Benchmark for HgC3NH4Cl2 (P-1)

Volume: calculated: rVV10 13.82 Å³/atom; PET-MAD-S 1.6+D3(BJ) (machine-learned potential) 13.8 Å³/atom; r2SCAN+D3(BJ) 13.74 Å³/atom; r2SCAN+rVV10 13.54 Å³/atom; r2SCAN+D4 13.87 Å³/atom; HSE06+D3(BJ) 13.89 Å³/atom | expt.: 13.95 Å³/atom (100 K, diffraction)